Computed values

According to r²SCAN, Sc3Hf3Pd2Al4 (F-43m) has a net magnetization of 0.32 μB per atom.
At the r²SCAN+rVV10 level, indium vanadium oxide (InVO$_4$) (P$\bar{1}$) shows a formation energy per atom of -2.28 eV/atom.
At the r²SCAN+rVV10 level, cadmium tin fluoride (CdSnF$_6$) (P4$_2$/n) shows a V/N of 15.5 A^3/atom. Experiment gives CdSnF6 (R-3) a volume of 15.06 Å³/atom (diffraction).
At the r²SCAN level, the Ta-W-Mo compound TaWMo (I4mm) shows a formation energy per atom of -0.16 eV/atom.
At the HSE06 level, Na$_{23}$LiGe$_2$Si$_9$O$_{36}$ (P1) shows a formation energy per atom of -2.18 eV/atom.
At the r²SCAN+rVV10 level, La$_4$O$_4$N (R$\bar{3}$m) shows a formation energy per atom of -3.12 eV/atom.
According to r²SCAN, β-BaB$_4$O$_7$ has a V/N of 8.9 A^3/atom.
At the r²SCAN level, iridium palladium platinum antimonide (IrPd$_{12}$Pt$_3$Sb$_{16}$) (P$\bar{3}$m1) shows a compression modulus of 121 GPa.